Computed values

| formula | symmetry | system | experimental value | theory | remark | result |
|---|---|---|---|---|---|---|
| Zr5Fe4Rh | P4/mmm | (101) surface, 6.2 Å film | - | DFT-r2SCAN | - | magnetic moment per atom 0.48 μ_B/atom |
| GeSb2Se2Te2 | Cm | As substituting for Te (next to 3 Sb), substitution level 1/12 | - | DFT-HSE06 | doubtful: it includes the strain energy of another functional's geometry | substitution energy E_sub 0.22 eV |
| Pt2Al3 | P-3m1 | Zn substituting for Al (11-fold site), 1 in 27 | - | DFT-r2SCAN | - | mean density of states in a window of roughly ±0.4 eV centred on EF 0.188 states/eV per atom |
| GaAl3P3As | Pm | neutral antisite Al on the P sublattice (next to 3 Al and 1 Ga), 32 atoms per supercell | - | DFT-r2SCAN | - | mean outward displacement of first-shell atoms from the defect site 0.160 Å; maximum host-atom displacement 0.225 Å |
| VPtGa | I4mm | - | - | DFT (LDA) | - | mean density of states in a window of roughly ±0.4 eV centred on EF 0.794 states/eV per atom |
| LaYCu2O4(11-20) slab | P-3m1 | d_slab = 5.5 Å | - | vdW-DF3-opt2 | doubtful: it includes the strain energy of another functional's geometry | γ_surf 1.02 J m-2 |
| TiNbPdZn(110) slab | P4mm | d_slab = 7.9 Å | - | DFT-r2SCAN | - | electron work function 4.14 eV |
| Pb4SnS5 | I4/m | (110) surface, 13.1 Å film | - | DFT-PBEsol | - | γ_surf 0.34 J m-2 |
| galena (lead monosulfide) | Fm-3m | Bi substituting for Pb, substitution level 1/16 | - | DFT-r2SCAN | - | a-axis length 5.969 Å; average bond length at the dopant site (6 nearest neighbors) 2.902 Å; change in cell volume per atom -0.296 % |
| Cd5ZnS3Se3 | R3 | Sb substituting for Se (site 3 of 3), substitution level 1/12 | - | DD-r2SCANH | - | net spin magnetisation per cell 1 μB; largest atomic spin magnetic moment 0.399 μB |
| Na2CaZn2O4 | C2/m | neutral O monovacancy (next to 1 Zn), 27-atom simulation cell, with respect to the elemental phases | - | DFT-HSE06 | doubtful: it includes the strain energy of another functional's geometry | formation energy E_f 4.43 eV |
| wolframite-type MgMoO4 | P2/c | (001) surface, 4.9 Å film | bulk MgMoO4 (C2/m): band gap = 4.97 eV (single crystal, optical absorption edge) | HISS | - | theoretical lowest direct band-gap energy E_dir 6.177 eV |
| MgSc2MoO6 | R3 | - | - | DFT-PBEsol | - | largest atomic spin magnetic moment 1.113 μB |
| m-lanthanum orthoniobate | - | Ru substituting for Nb, substitution level 1/4 | undoped LaNbO4 (monoclinic fergusonite, C2/c): band gap = 4.35 eV (powder, UV-vis diffuse reflectance) | CAM-B3LYP | doubtful | theoretical largest gap near EF 5.195 eV |
| PuRh3(111) slab | Pm-3m | d_slab = 4.5 Å | - | DFT-r2SCAN | - | mean density of states in a window of roughly ±0.2 eV centred on EF 2.559 states/eV per atom |
| La2Pd4GeAs3 | P-4m2 | neutral Pd monovacancy (site 3 of 3), 30-atom simulation cell, with respect to the elemental phases | - | MACE-MPA-0 (machine-learned potential) | - | formation energy E_f 1.11 eV |